First-principles data

crystal, symmetry, system, experimental value, method, remark, mean atomic volume [A^3/atom]
NaAg₂PS₄, I4̄2m, -3.6% uniaxial strain parallel to [001], -, MACE-MPA-0 (machine-learned potential), -, 23
cubic HfO2, Fm-3m, -, volume = 11.15 Å³/atom (diffraction), LDA, -, 10
Zr₂V₃Mn, R3̄m, -, -, WC, -, 16
Au₂Ag₃Cu₃, P4mm, -, -, LDA, -, 14
Ba₂SnTiO₆, P4/mmm, +3% (110) biaxial strain, -, PBEsol, -, 14
beta-BaZn2As2, I4/mmm, -, BaZn2As2 (Pnma): volume = 23.19 Å³/atom (diffraction), PBE, -, 24
CdHgBr₂I₂, P4̄m2, +1% uniaxial strain parallel to [110], -, PBE+D3(BJ), -, 37
Ga₃N₂P, P6₃mc, under 1.5 GPa, -, AM05, -, 14
rocksalt LuBi, Fm3̄m, -, -, r2SCAN, -, 30
Cu₂Nb₂O₇, C2, -, -, PBE, -, 19
B2 AuMg, -, -, volume = 17.31 Å³/atom (diffraction), PET-OMat-S (machine-learned potential), -, 18
K₆ZnSe₄, P6₃mc, -, -, PBE, -, 33
AgCu, P3m1, -2.25% (112̄0) biaxial strain, -, PBEsol, -, 14
4H-SiC, -, -, SiC (R3m): volume = 10.33 Å³/atom (diffraction), LDA, -, 10
SrCaRu₂O₆, I4̄2m, -2.4% (001) biaxial strain, -, r2SCAN, -, 11
TiNiGe₂, Pmn2₁, -2.25% uniaxial strain parallel to [100], -, PBE, -, 15
GeSi₂O₆, C222, +3% uniaxial strain parallel to [001], -, PBEsol, -, 15
Ca2PbP2, P-4m2, -, -, LDA, -, 25
Al₃NPAs, Imm2, -, -, PET-OMAD-S (machine-learned potential), -, 17
delta-AuSn, P6₃/mmc, -, volume = 22.35 Å³/atom (diffraction), PBE, -, 24
In4P2AsSb, R3m, -, -, PET-OMat-S (machine-learned potential), -, 30
BiNbO₄, Cmmm, -, BiNbO4 (P-1): volume = 13.55 Å³/atom (diffraction), PET-OMAD-S (machine-learned potential), -, 14
TaMo₂C₃, P6̄m2, -, -, PBE, -, 11
Ca₅Ga₂As₆, Pbam, +1.2% (100) biaxial strain, unstrained Ca5Ga2As6 (Pbam): volume = 23.90 Å³/atom (diffraction), PET-OMAD-S (machine-learned potential), -, 24
elpasolite-type Cs₂AgInF₆, -, -, -, r2SCAN+D3(BJ)+SOC, -, 18
CoPt₂Ni, R3m, -, -, PET-OMat-S (machine-learned potential), -, 14
B4NP2As, Amm2, at 8 GPa, -, GFN1-xTB (tight binding), -, 10
wurtzite AlN, -, -, volume = 10.43 Å³/atom (diffraction), r2SCAN, -, 10
VNi₃GeSi₃, Pm, -, -, PET-OMat-S (machine-learned potential), -, 13
Sr₃ZrTi₂O₉, P3̄m1, -3% uniaxial strain parallel to [0001], -, SevenNet-0 (machine-learned potential), -, 13
TiZrS4, P-3m1, -, -, PBE+D3(BJ), -, 20
β-CuI, P6₃mc, -, volume = 28.51 Å³/atom (diffraction), r2SCAN+D3(BJ), doubtful, 27